First-principles data

SrNi2P2 (I4/mmm), (100) surface, 3.9 Å film
functional: HSE06 hybrid DFT
CBM depth below vacuum: 4.5 eV

hexagonal As4 Ca1 Co6 (#187), nickel-on-cobalt substitution (11-fold site), 1 out of 18
functional: HSE06 hybrid DFT
remark: doubtful: the cells may differ in a second way, such as a distortion that only some of them made, so their differences needn't come from the stated change
D(E) averaged from about 0.4 eV below to about 0.4 eV above EF: 0.389 states/eV per atom

Mg2Y3Au3Zn (Cm), neutral Au vacancy (next to 2 Mg, 6 Y and 1 Zn), 27-atom cell, from the pure elements
functional: DFT-LDA
remark: doubtful: it includes the strain energy of another functional's geometry
formation energy: 2.8 eV

monoclinic O6 Ta2 V1 (#12)
functional: TM
net spin moment: 0.3 μB/atom

rhombohedral Cr1 Ga2 O6 Sc1 (#146)
functional: r2SCAN meta-GGA
VRH shear modulus G: 92.81 GPa
E_Hill: 243.0 GPa
second-order elastic constant C11: 363.3 GPa
second-order elastic constant C12: 175.8 GPa
second-order elastic constant C13: 134.0 GPa
second-order elastic constant C33: 310.4 GPa

hexagonal Ir3 V1 (#194), (10-10) facet, 9.4 Å slab
functional: r2SCAN meta-GGA
average nearest-neighbor distance: 2.600 Å
slab thickness d between the centres of the outermost atoms: 7.579 Å
shortest nearest-neighbor distance: 2.541 Å

trigonal Cd1 Pb5 S6 (#164), neutral sulfur vacancy (site 2 of 3), 36-site supercell
functional: r2SCAN meta-GGA
mean radial displacement of the defect's first coordination shell (positive outward): -0.089 Å
maximum host-atom displacement Δr_max: 0.114 Å

tetragonal Co1 Sn4 (#125), (100) facet, 12.4 Å slab
functional: DFT (PBEsol)
electron work function: 4.2 eV

orthorhombic Cu2 Ge1 Mn1 S4 (#31), neutral sulfur vacancy (site 3 of 3), 32-site supercell
functional: DFT (PBEsol)
total magnetic moment per cell: 20 μ_B
maximum site-projected spin moment: 4.077 μ_B

tetragonal Al1 Ba1 Ga1 (#129), mercury-on-gallium substitution, 1 out of 8
functional: SG4
energy of substitution: 0.2 eV

rhombohedral ordered Mg0.5Zn0.5Se0.5Te0.5 (#160), phosphorus-on-selenium substitution, 1 out of 16
functional: DFT (PBEsol)
energy of substitution: 2.3 eV

Ga2Te5 (I4/m), Sn substituting for Te (4-fold site), 1 in 20
functional: DFT (PBEsol)
calculated widest band gap in the vicinity of the Fermi level: 0.612 eV
calculated gap between the highest occupied and lowest unoccupied levels: 0.612 eV
experiment: Ga2Te5 (I4/m): smallest direct gap 1.36 eV (film, optical absorption corrected for scattering)